First-principles data

lead metastannate in R-3c, no. 167 | r²SCAN | computed smallest direct gap: 2.872 eV [expt.: PbSnO3 (Fd-3m): band gap 2.8 eV (powder, UV-vis diffuse reflectance)]
NiPtHf2 in Amm2, no. 38 | GGA-PBEsol (remark: without LO-TO splitting) | highest zone-center phonon frequency: 196 cm⁻¹
Au3Cr in Pm-3m, no. 221 | optB86b-vdW (remark: not the ground state) | density of states within about 0.4 eV of the Fermi level: 0.469 states/eV per atom | largest spin moment on one atom: 3.777 μB
Sn2PtNi in P-3m1, no. 164 | SevenNet-0 (machine-learned potential) | elastic constant C44: 38.67 GPa | Poisson's ratio (Hill average): 0.415 | longitudinal speed of sound in a polycrystal: 3.706 km/s | transverse speed of sound in a polycrystal: 1.415 km/s | elastic Debye temperature: 177.8 K
AuCa2N in R3m, no. 160, keeping the Sr2AuN lattice | evGW0@r²SCAN | computed band gap: 0.8 eV
Zn3Ti in P6_3/mmc, no. 194 | r²SCAN | resistivity at 300 K: 29 μΩ cm
MgCd2ZnSTe3 in Amm2 | GGA-PBEsol | lowest optical phonon at the zone centre (negative if imaginary): 27.12 cm⁻¹
Mn2MoSi in Fm-3m, no. 225 | r²SCAN | formation energy: -0.1 eV per atom
platinum trifluoride in R-3c, no. 167 | rMS-RPBEl (remark: doubtful: it relaxed to a cell whose proportions differ from the given one's by over 8%) | density of states within about 0.2 eV of the Fermi level: 0.581 states/eV per atom
Li2Na2STe in P4mm | HSE | computed smallest direct gap: 2.321 eV
Pb3SSeTe in P3m1, no. 156 | GGA-PBEsol (remark: without LO-TO splitting) | highest zone-center phonon frequency: 189 cm⁻¹
SnGe6C in P3m1, no. 156, +2.25% uniaxial deformation along [0001], cell otherwise fixed | GGA-PBEsol | density of states within about 0.2 eV of the Fermi level: 0.275 states/eV per atom | energy relative to the unstrained cell: 5.482 meV/atom | uniaxial stress, positive in tension: 3.469 GPa